First-principles data

PBEsol run on U2Cu4As5 (I4/mmm) finished: length of lattice vector a = 3.938 Å, unit-cell parameter c = 23.82 Å, D_calc = 9.933 g/cc, mean nearest-neighbor separation = 2.584 Å
rVV10 run on C12H12Br4CuN2 (P-1), at 2 GPa finished: V/N = 11.2 Å³/atom; vs lab value: C12H12Br4CuN2 (P-1) at ambient pressure: volume = 12.62 Å³/atom (120 K, diffraction)
r2SCAN+D3(BJ)-ATM run on CsV2S2O (P4/mmm) finished: electronic DOS in a window of about ±0.4 eV centered on the Fermi energy = 0.298 states/eV per atom, largest on-site spin moment = 1.722 μB
r2SCAN-L run on Ti7CoCu8 (Pmm2) finished: theoretical bandgap energy = 0.00 eV
revPBE0 run on LiLa2TaO6 (P21/c), at 12 GPa finished: V/N = 11.9 Å³/atom
LDA run on LiHfIrSn (F-43m) finished: bulk modulus B_0 = 168 GPa
MS1 run on Hf4BP3 (Pm-3m), at 3 GPa finished: theoretical bandgap energy = 0.00 eV
r2SCAN run on Rh4Ni2In2BC (I4/mmm) finished: V/N = 13.0 Å³/atom